crystal & symmetry & functional & result & experimental value \\
\hline
La3Se4 & I-43d & revPBE & lattice parameter a 9.165 Å & a = 9.06 Å (diffraction) \\
monoclinic B₄C & Cm & MS2 & lattice parameter a 8.746 Å; b lattice parameter 5.578 Å; lattice parameter c 5.034 Å; angle between the a and c axes 118.91 ° & - \\
tetragonal BiOI & P4/nmm & r²SCAN & lattice parameter a 4.005 Å; lattice parameter c 9.616 Å & a = 3.994, c = 9.149 Å (PbFCl type, 298 K) \\
1T-TiTe2 & P-3m1 & r²SCAN & lattice parameter a 3.798 Å; lattice parameter c 6.922 Å & a = 3.77, c = 6.49 Å (hexagonal) \\
V6O13 & C2/m & LAK & lattice parameter a 11.976 Å; b lattice parameter 3.668 Å; lattice parameter c 10.262 Å; angle between the a and c axes 100.86 ° & a = 11.922, b = 3.68, c = 10.138 Å (on the paper's own axes) \\
monoclinic lithium nitride LiN₃ & C2/m & vdW-DF2 & lattice parameter a 5.654 Å; b lattice parameter 3.346 Å; lattice parameter c 4.984 Å; angle between the a and c axes 106.68 ° & a = 5.627, b = 3.319, c = 4.979 Å (on the paper's own axes) \\
orthorhombic FeLuO₃ & - & GGA-PBEsol & lattice parameter a 5.566 Å; b lattice parameter 7.485 Å; lattice parameter c 5.144 Å & a = 5.547, b = 7.565, c = 5.213 Å (diffraction, on the paper's own axes) \\
α-AlO₂H & - & r²SCAN & lattice parameter a 9.406 Å; b lattice parameter 2.840 Å; lattice parameter c 4.393 Å & a = 9.425, b = 2.845, c = 4.401 Å (diffraction, on the paper's own axes) \\
alpha-quartz-type GaAsO4 & P3121 & optB86b-vdW & lattice parameter a 4.970 Å; lattice parameter c 11.506 Å & a = 4.997, c = 11.386 Å (experimental value quoted from Cambon et al.) \\
rhombohedral thallium bismuth sulfide TlBiS₂ & R3̄m & vdW-DF2 & lattice parameter a 4.282 Å; lattice parameter c 22.906 Å & a = 4.104, c = 21.872 Å (295 K, diffraction) \\
orthorhombic potassium gallium tin selenide KGaSnSe₄ & I222 & r2SCANh & lattice parameter a 6.454 Å; b lattice parameter 8.324 Å; lattice parameter c 8.286 Å & - \\
KB3O5 & P21/c & r2SCANh & lattice parameter a 9.291 Å; b lattice parameter 6.637 Å; lattice parameter c 21.081 Å; angle between the a and c axes 94.39 ° & - \\